| Compound | Symmetry | Case | Theory | Remark | Result | lab value |
|---|---|---|---|---|---|---|
| IrBi2O6 | Pc | - | HSE06 | - | density of states within about 0.4 eV of the Fermi level 0.301 states/eV per atom | - |
| CaKClBr2(110) surface | Cmcm | d_slab = 12.1 Å | HSE06 | - | electron affinity 2.02 eV | - |
| BeTe (beryllium telluride) | R-3m | Bi substitutional on Te, substitution level 1/26 | PET-OMat-S+D3(BJ) (machine-learned potential) | - | substitution energy 1.83 eV | - |
| Ga2Fe6N | P4/mmm | Cr substitutional on Fe (12-fold site), substitution level 1/24 | r²SCAN+rVV10 | doubtful: the run may have ended in a false, metastable or unconverged electronic or spin state | density of states within about 0.4 eV of the Fermi level 0.638 states/eV per atom; spin polarisation near the Fermi level -36.49 %; net spin moment of the cell 59.22 μB; largest spin moment on one atom 2.776 μB | - |
| Y2S2Se | Immm | As substitutional on S, substitution level 1/14 | N12 | doubtful: it includes the strain energy of another functional's geometry | substitution energy 3.26 eV | - |
| MnCuSrGe2 | I-4m2 | - | PET-OMat-S (machine-learned potential) | - | formation energy -0.34 eV/atom | - |
| MnCr2V | I4/mmm | Ni substitutional on Mn, substitution level 1/8 | r²SCAN | doubtful: the cells may be in different spin or electronic states, so their differences needn't come from the stated change | density of states within about 0.4 eV of the Fermi level 0.385 states/eV per atom; spin polarisation near the Fermi level 13.41 %; net spin moment of the cell 0.715 μB; largest spin moment on one atom 3.062 μB | - |
| rutile stannic oxide | P42/mnm | Ir substitutional on Sn, substitution level 1/8 | r²SCAN | - | net spin moment of the cell 1 μB; largest spin moment on one atom 0.563 μB | - |
| Sn2CaK2S4 | C2/m | - | HSE06 | - | computed band gap 1.68 eV | - |
| HfCuSiAs | P4/nmm | (100) surface, 7.2 Å film | PBEsol | - | work function 4.65 eV | - |
| Co8Fe(100) surface | I4/mmm | d_slab = 14.8 Å | optPBE-vdW | - | density of states within about 0.2 eV of the Fermi level 1.114 states/eV per atom; spin polarisation near the Fermi level -69.40 %; largest spin moment on one atom 2.505 μB | - |
| MnRb2I6(111) surface | Fm-3m | d_slab = 12.8 Å | PBEsol | - | largest spin moment on one atom 3.187 μB | - |
| AgGa2Al5 | C2/m | Pt substituting for Ag, 1 in 4 | r²SCAN | - | lattice constant a 7.940 Å; lattice constant b 8.113 Å; lattice constant c 5.620 Å; mean distance from the doped site to its 12 nearest neighbours 2.791 Å; change in volume per atom -1.452 % | - |
| CsBC2F8 | P21/m | - | HSE06 | - | volume 15.7 Å³/atom | volume = 15.45 Å³/atom (diffraction) |
| Ga3PSb2 | P3m1 | neutral Ga-site vacancy (next to 4 Sb), relative to the pure elements, supercell of 24 atoms | LDA | doubtful: it includes the strain energy of another functional's geometry | formation energy 1.87 eV | - |
| Mn4Ti6ZrHf | I4/mmm | - | r²SCAN | - | formation energy -0.03 eV/atom | - |
| ScYLa2O6 | Pm | neutral La-site vacancy (site 2 of 2), 30 atoms/cell | PBEsol | - | net spin moment of the cell 1 μB; largest spin moment on one atom 0.469 μB | - |
| Sc3SiTe2 | C2/m | I substitutional on Te (site 2 of 3), substitution level 1/12 | MACE-MPA-0 (machine-learned potential) | - | substitution energy 0.81 eV | - |
| Bi3NaO4Br2(110) surface | Amm2 | d_slab = 3.9 Å | HSE06 | - | computed band gap 3.66 eV | - |
| RuPt4Pd | P4/mmm | (110) surface, 7.7 Å film | rev-vdW-DF2 | - | computed band gap 0.00 eV | - |
| Mn3Cr2V | P4/mmm | - | LDA | doubtful: it includes the strain energy of another functional's geometry | formation energy -0.06 eV/atom | - |
| KNa2P | Pmmn | (010) surface, 9.6 Å film | PET-OMat-S (machine-learned potential) | - | surface energy 0.28 J/m2 | - |
| NiPd2VGe2(100) surface | P21/m | d_slab = 6.2 Å | r²SCAN | - | mean distance to the nearest neighbour 2.507 Å; distance between the film's outermost nuclei 4.085 Å; shortest distance between two atoms 2.404 Å | - |
| Cu3Au2Pd3 | Pmmm | - | r²SCAN+rVV10 | - | density of states within about 0.4 eV of the Fermi level 0.453 states/eV per atom | - |
| Ni5As | C2/m | - | r²SCAN+rVV10 | - | density of states within about 0.4 eV of the Fermi level 1.217 states/eV per atom | - |
| NiAs-type barium monoxide(11-20) surface | P63/mmc | d_slab = 11.2 Å | HSEsol | - | computed band gap 2.16 eV | bulk BaO (Fm-3m): band gap = 4.2 eV (single crystal) |
| Al2RhFe(110) surface | P4/mmm | d_slab = 4.1 Å | r²SCAN | - | magnetic moment 0.60 μB/atom | - |
| HgAg2GeSeTe3(010) surface | Cm | d_slab = 8.9 Å | HSE06 | - | electron affinity 4.16 eV | - |
| Zn4PdHf | P6/mmm | - | HSE06 | - | density of states within about 0.4 eV of the Fermi level 0.248 states/eV per atom | - |
| NiCoRu(100) surface | I4mm | d_slab = 10.2 Å | LDA | - | density of states within about 0.2 eV of the Fermi level 1.726 states/eV per atom; spin polarisation near the Fermi level -11.38 %; largest spin moment on one atom 1.751 μB | - |
| PdMnO4 | C2/m | - | HISS | not the ground state | electron effective mass 0.87 m_e | - |
| Sc2GeSe | R-3m | - | r²SCAN | - | density of states within about 0.4 eV of the Fermi level 0.201 states/eV per atom | - |